Task: estimate the DFT (r2SCAN) result for the (1 1 1) face of ScGe<sub>2</sub> (Cmcm, No. 63).
Answer: workfunction 4.14 eV

Task: estimate the r2SCAN+rVV10 result for Sr<sub>4</sub>GeI<sub>4</sub> (C2/m, No. 12).
Answer: modulus of elasticity in shear 12 GPa and elastic modulus (E) 29 GPa

Q: What does Meep, on r2SCAN give for Sc7P3 (P63mc)?
A: The wire-grid polarisation extinction ratio for 248 nm light is 29.6 dB and the wire grid polarizer transmission (248 nm) is 45 %.

Task: estimate the r2SCAN+rVV10 result for the (0 0 1) face of Y<sub>3</sub>SiTe<sub>2</sub> (Immm, No. 71).
Answer: γ<sub>surf</sub> 0.76 J m-2

Q: What does HSE06 with spin-orbit coupling where it matters, over all directions give for Ag2CdGeSe4 (Pna21) (carriers: electrons)?
A: The effective mass of electrons is 0.12 m0.

Q: What does r2SCAN+rVV10 give for PbSn<sub>3</sub>Se<sub>4</sub> (Pm, No. 6)?
A: The D<sub>calc</sub> is 6.62 g/cm3, the E<sub>hull</sub> (compound itself excluded from the hull) is 9 meV per atom and the atomisation energy per atom is 3.56 eV per atom.

Task: estimate the r2SCAN+rVV10 result for HgCdS<sub>2</sub> (P3m1, No. 156).
Answer: bulk elastic modulus 62 GPa

Q: What does hybrid DFT (HSE06) give for SrHfGeO<sub>5</sub> (C2/c, No. 15)?
A: The calculated band gap is 5.43 eV.

Task: estimate the DFT (r2SCAN) result for PrCuZn (Pnma, No. 62).
Answer: D<sub>calc</sub> 7.38 g/cm3, E<sub>hull</sub> (compound itself excluded from the hull) 7 meV per atom and density of states at the Fermi energy 0.59 per eV per atom

Q: What does DFT (r2SCAN) give for La<sub>4</sub>Ga<sub>2</sub>Sn<sub>5</sub> (P2/m, No. 10)?
A: The bulk elastic modulus is 61 GPa.

Task: estimate the DFT (r2SCAN) result for the (1 1 1) face of Rh<sub>5</sub>Pt<sub>2</sub> (C2/m, No. 12).
Answer: γ<sub>surf</sub> 2.41 J m-2

Q: What does PBEsol, with the gap widened to HSE06's give for Be<sub>2</sub>TeS (I-42d, No. 122)?
A: The ion-clamped dielectric constant (E<sub>g</sub> increased to the HSE06 value) is 6.1 and the static relative permittivity ε<sub>r</sub> with the bandgap opened to match HSE06 is 7.7.

Task: estimate the DFT (r2SCAN) result for InGaSe<sub>3</sub> (P6<sub>1</sub>, No. 169).
Answer: bulk elastic modulus 29 GPa

Q: What does DFT (r2SCAN) give for the (01-18) face of PbGe(BO<sub>3</sub>)<sub>2</sub> (R-3, No. 148)?
A: The γ<sub>surf</sub> is 0.75 J m-2.

Q: What does DFT (PBEsol) give for the (2 0 1) face of Pr<sub>2</sub>Pt<sub>2</sub>In (P4/mbm, No. 127)?
A: The workfunction is 3.43 eV.

In experiments on GdScO3 (Pnma), the volume is 12.47 Å³/atom (diffraction).
Q: What does hybrid HSE06, at 300 K with vibrations give for GdScO3 (Pnma)?
A: The mean atomic volume at 300 K from the HSE06 hybrid functional with lattice vibrations included is 12.63 Å^3/atom.

Q: What does DFT (r2SCAN) give for Mg<sub>2</sub>ZrSn (P4/mmm, No. 123)?
A: The bulk elastic modulus is 74 GPa.

Q: What does DFT (PBEsol) give for RuO<sub>2</sub> (P4<sub>2</sub>/mnm, No. 136)?
A: The modulus of elasticity in shear is 97 GPa and the elastic modulus (E) is 262 GPa.

Q: What does hybrid DFT (HSE06) give for Bi<sub>2</sub>NiO<sub>6</sub> (P4<sub>2</sub>/mnm, No. 136)?
A: The calculated band gap is 0.44 eV.

Q: What does DFT (r2SCAN) give for Co<sub>2</sub>Ge (Pnma, No. 62)?
A: The width of the energy window where the principal components of Re ε differ in sign is 0.00 eV, the chroma C* is 5, the L* is 79, the color coordinate a* is 1, the color coordinate b* is 5 and the smallest eigenvalue of the plasma frequency tensor is 2.93 eV.

Q: What does r2SCANh give for orthorhombic LaTiO<sub>3</sub> (Pnma, No. 62)?
A: The heat of formation is -3.58 eV per atom.

Q: What does r2SCAN+rVV10 give for Tl<sub>2</sub>BaTe<sub>2</sub> (R-3m, No. 166)?
A: The a-axis lattice thermal conductivity at 300 K (r2SCAN, phonon BTE) is 1.21 W m-1 K-1, the κ<sub>lat</sub>,b (300 K, BTE, r2SCAN) is 1.21 W m-1 K-1, the c-axis κ<sub>lat</sub> at 300 K from first-principles Boltzmann transport (r²SCAN) is 1.04 W m-1 K-1, the mean free path above which phonons carry half of the heat at 300 K (Boltzmann transport, r²SCAN) is 9.0 nm, the directionally averaged lattice thermal conductivity κ<sub>l</sub> at 300 K for a monoisotopic composition (Peierls–Boltzmann equation, r2SCAN) is 1.16 W m-1 K-1 and the four-phonon contribution to the total scattering rate of heat-carrying phonons at 300 K (BTE, r2SCAN) is 13.0 %.

Q: What does r2SCAN+U give for Na<sub>2</sub>Ni<sub>3</sub>O<sub>6</sub> (C2/m, No. 12)?
A: The D<sub>calc</sub> is 4.63 g/cm3 and the E<sub>hull</sub> (compound itself excluded from the hull) is 1 meV per atom.

Q: What does DFT (r2SCAN) give for dolomite-type SrSn(BO<sub>3</sub>)<sub>2</sub>?
A: The a-axis lattice thermal conductivity at 300 K (r2SCAN, phonon BTE) is 8.78 W m-1 K-1, the κ<sub>lat</sub>,b (300 K, BTE, r2SCAN) is 8.78 W m-1 K-1, the c-axis κ<sub>lat</sub> at 300 K from first-principles Boltzmann transport (r²SCAN) is 5.23 W m-1 K-1, the mean free path above which phonons carry half of the heat at 300 K (Boltzmann transport, r²SCAN) is 41.3 nm, the directionally averaged lattice thermal conductivity κ<sub>l</sub> at 300 K for a monoisotopic composition (Peierls–Boltzmann equation, r2SCAN) is 7.70 W m-1 K-1 and the four-phonon contribution to the total scattering rate of heat-carrying phonons at 300 K (BTE, r2SCAN) is 6.9 %.